Compound, Symmetry, System, Method, Remark, Result, expt.
barium hexafluorozirconate, "Fm3̄m, #225", -0.75% biaxial strain in the (110) plane, PBEsol, -, volume 23.8 Å³/atom, "unstrained BaZrF6 (Cmme): volume = 15.02 Å³/atom (293 K, diffraction)"
KHBr₂, "I4/mcm, #140", -, BEEF-vdW, -, volume 30.0 Å³/atom, -
La-Co-Sn compound LaCoSn, "P4/nmm, #129", -, PBEsol, -, density of states within about 0.2 eV of the Fermi level 0.844 states/eV per atom; spin polarisation near the Fermi level -1.00 %; largest spin moment on one atom 0.679 μB; magnetocrystalline anisotropy (positive for an easy axis) 0.024 meV/atom; magnetocrystalline anisotropy per volume (positive for an easy axis) 0.164 MJ/m³; orbital moment of the most magnetic element 0.054 μB, -
Ti-Pd-Au compound TiPd₂Au₄, "C2/m, #12", -, PET-MAD-S 1.6 (machine-learned potential), -, bulk modulus 140 GPa, -
TlIBr₆, "P1̄, #2", -, r²SCAN, doubtful, electron effective mass 0.93 m_e, -
GaAl₅N₅As, "P1, #1", -1.2% biaxial strain in the (001) plane, r²SCAN, -, volume 12.0 Å³/atom, -
HfTiGe2O8, Imm2, +0.75% biaxial strain in the (001) plane, r²SCAN, -, volume 10.5 Å³/atom, -
C₆H₄F₈N₂O₆, "P1̄, #2", "+1.6% biaxial strain in the (100) plane, other dimensions held", evGW@r2SCAN, -, calculated smallest direct gap 10.60 eV, -
ordered Nb₃Al₀.₅Ga₀.₅C, "Amm2, #38", -, PET-OMat-S (machine-learned potential), -, volume 15.2 Å³/atom, -
ordered PbNb₀.₅Ta₀.₅O₃, "P4/mmm, #123", at 12 GPa, PBEsol+DMFT, -, largest lasting moment of a d shell in the paramagnet 0.284 μB; largest instantaneous moment of a d shell 1.524 μB; mass enhancement of the quasiparticles 1.152, -
monoclinic yttrium oxide, "C2/m, #12", +4.5% biaxial strain in the (010) plane, r²SCAN, -, longest distance from Y to its first shell of neighbours 2.897 Å; strain normal to the (010) plane -2.939 %, -
W-Mo compound W₅Mo₇, "P2/m, #10", +2% biaxial strain in the (001) plane, PBEsol, doubtful, refractive index at 589 nm 4.310, -
VPd3, Pm-3m, +0.5% biaxial strain in the (001) plane, MEAM (force field), -, volume 14.5 Å³/atom, unstrained VPd3 (I4/mmm): volume = 14.34 Å³/atom (diffraction)
barium niobium oxide (BaNbO₃), "Pm3̄m, #221", at 12 GPa, r²SCAN, -, density of states within about 0.2 eV of the Fermi level 0.232 states/eV per atom; shear modulus (Hill average) 116.8 GPa; Young's modulus (Hill average) 300.9 GPa; elastic constant C11 448.2 GPa; elastic constant C12 131.4 GPa; elastic constant C44 95.05 GPa, -
Pt7Pb, Fm-3m, -, GFN1-xTB (tight binding), -, longitudinal speed of sound in a polycrystal 3.174 km/s; transverse speed of sound in a polycrystal 0.678 km/s; elastic Debye temperature 88.47 K, -
Nb5W2, R-3m, on the lattice of V5W2, HSE06, -, calculated band gap 0.00 eV, -
magnesium scandium oxide (MgSc₃O), "Cmmm, #65", -, revTPSS, doubtful: it includes the strain energy of another functional's geometry, formation energy -1.25 eV/atom, -
indium aluminum oxide (InAlO₃), "R3c, #161", -, HSEsol, -, calculated smallest direct gap 4.032 eV, -
zirconium telluride (Zr₅Te₄), "I4/m, #87", -, r²SCAN, -, volume 25.4 Å³/atom, "volume = 24.74 Å³/atom (293 K, diffraction)"
Zr3PdNiCuAl3, P-6, -, r²SCAN, -, volume 16.7 Å³/atom, -
CdAg₂SiSe₃Te, "Cm, #8", at 0.5 GPa, r²SCAN, -, shear modulus (Hill average) 14.20 GPa; Young's modulus (Hill average) 38.95 GPa; Poisson's ratio (Hill average) 0.371; longitudinal speed of sound in a polycrystal 3.522 km/s; transverse speed of sound in a polycrystal 1.594 km/s, -
ordered PbGe₀.₄Sn₀.₆, "Imm2, #44", "+2% biaxial strain in the (010) plane, other dimensions held", MS1, -, density of states within about 0.2 eV of the Fermi level 0.232 states/eV per atom, -
W-Mo-Co compound W₂Mo₅Co, "Pmmm, #47", -, HISS, -, density of states within about 0.2 eV of the Fermi level 0.360 states/eV per atom; spin polarisation near the Fermi level 29.63 %; largest spin moment on one atom 2.036 μB, -
antifluorite Be₂Si, -, -, r²SCAN, -, volume 12.3 Å³/atom, -
hafnium titanium tin sulfide (HfTiSnS₆), "R3̄, #148", -, rev-vdW-DF2, -, volume 21.6 Å³/atom, -
C₇H₅NO₅, "P1̄, #2", -0.75% biaxial strain in the (001) plane, r2SCAN+D3(BJ)-ATM, -, hole mass (harmonic mean over directions) 2.786 m_e, -
Ga-Mn-Rh compound GaMnRh₂, "P4/mmm, #123", -, r2SCAN+SOC, -, calculated band gap 0.00 eV, -
MoP2, Cmc21, -0.8% biaxial strain in the (001) plane, SG4, -, volume 14.1 Å³/atom, -
MnFe2Co4Pt2, P3m1, +1% biaxial strain in the (0001) plane, PBEsol, -, magnetic moment 1.67 μB/atom, -
ordered Mg₀.₂Hg₀.₄Zn₀.₄Te, "C222₁, #20", -, HSE06, -, energy relative to the I-4m2 order 0.081 meV/atom, -
K-Sr-Bi compound KSrBi, "P4/nmm, #129", -, TASK, doubtful, hole mass (harmonic mean over directions) 5.444 m_e, -
Al₂SSe₂, "Cc, #9", -1% uniaxial strain along [001], r²SCAN, -, calculated smallest direct gap 3.290 eV, -